At the DFT (r2SCAN) level, Fe3Zn13 (space group Amm2) shows a volume of 13.5 Å³ per atom.
At the r2SCAN+rVV10 level, RbCeZnS3 (rubidium cerium zinc sulfide) (space group #63) shows a volume of 27.0 Å³ per atom.
According to DFT (r2SCAN), PuZrN2Te (space group #11) has a volume of 19.6 Å³ per atom.
At the r2SCAN+rVV10 level, Nb2IrS6 (niobium iridium sulfide) (space group #12) shows a volume of 19.6 Å³ per atom.
At the r2SCAN+rVV10 level, K2TlSbCl6 (space group #146) shows a volume of 32.4 Å³ per atom.
According to DFT (r2SCAN), Ca2Pt3ZnAl4 (space group P-4m2) has a volume of 18.7 Å³ per atom.
At the DFT (r2SCAN) level, Y2Ru3Al intermetallic (space group #166) shows a volume of 18.0 Å³ per atom.
At the DFT (r2SCAN) level, FeNi6Ge (space group P4/mmm) shows a volume of 11.0 Å³ per atom.
According to r2SCAN+U, MgFeP4O12 (space group C2/c) has a volume of 12.0 Å³ per atom.
According to DFT (r2SCAN), CaRh2IrGa4 intermetallic (space group #166) has a volume of 16.9 Å³ per atom.
According to r2SCAN+rVV10, AgScSnTe3 (silver scandium tin telluride) (space group #63) has a volume of 27.4 Å³ per atom.
At the DFT (r2SCAN) level, Sc5Pd4Si6 (scandium palladium silicide) (space group #71) shows a volume of 16.6 Å³ per atom. When it is measured, the volume is 16.50 Å³/atom (293 K, diffraction).
According to DFT (r2SCAN), IrPd2Zn5 intermetallic (space group #139) has a volume of 13.8 Å³ per atom.
At the DFT (r2SCAN) level, Y2TiIr4P3 (yttrium titanium iridium phosphide) (space group #115) shows a volume of 16.4 Å³ per atom.
According to r2SCAN+rVV10, LaInSb2 (lanthanum indium antimonide) (space group #123) has a volume of 27.6 Å³ per atom.
At the r2SCAN+rVV10 level, K2PrI5 (potassium praseodymium iodide) (space group #62) shows a volume of 39.4 Å³ per atom.
At the DFT (r2SCAN) level, BaLa2Co (space group R-3m) shows a volume of 37.7 Å³ per atom.
According to r2SCAN+rVV10, C15H13Cl2N3O5 (space group #9) has a volume of 10.0 Å³ per atom.
At the DFT (r2SCAN) level, Ca2ScZrAs4 (calcium scandium zirconium arsenide) (space group #10) shows a volume of 23.2 Å³ per atom.
At the DFT (r2SCAN) level, Ti4VMn intermetallic (space group #12) shows a volume of 16.1 Å³ per atom.
According to DFT (r2SCAN), Hf3NiPd2Ga3 intermetallic (space group #174) has a volume of 16.4 Å³ per atom.
At the r2SCAN+U level, V4O7F5 (space group #1) shows a volume of 12.5 Å³ per atom.
At the DFT (r2SCAN) level, In5GaSn (space group Imma) shows a volume of 25.9 Å³ per atom.
At the DFT (r2SCAN) level, LiCuP3O9 (space group P212121) shows a volume of 11.0 Å³ per atom. As measured, it has a volume of 10.97 Å³/atom (diffraction).
At the r2SCAN+rVV10 level, CsK2Sn2Cl7 (cesium potassium tin chloride) (space group #44) shows a volume of 32.7 Å³ per atom.
According to r2SCAN+U, CdFeSn(PO4)3 (space group R3c) has a volume of 13.0 Å³ per atom.
According to r2SCAN+rVV10, C20H14O2S2 (space group #15) has a volume of 10.2 Å³ per atom.
At the r2SCAN+rVV10 level, AuSe4S2Cl2 (space group #2) shows a volume of 25.6 Å³ per atom.
At the DFT (r2SCAN) level, RhPdPt2 intermetallic (space group #123) shows a volume of 14.9 Å³ per atom.
According to DFT (r2SCAN), Na4Ag2SbP (space group #38) has a volume of 23.9 Å³ per atom.
According to r2SCAN+rVV10, TlCuPdCl6 (thallium copper palladium chloride) (space group #5) has a volume of 26.0 Å³ per atom.
According to r2SCAN+rVV10, C2H9N5O7 (space group #2) has a volume of 8.1 Å³ per atom. In experiments on C2H9N5O7 (P-1), the volume is 8.56 Å³/atom (173 K, diffraction).